{"formula": "tetragonal BaGe3", "sg": "I4/mmm", "xc": "r2SCAN+rVV10", "theoretical band-gap energy [eV]": 0.0, "experiment": "band gap 0 eV (a metal, no gap)"}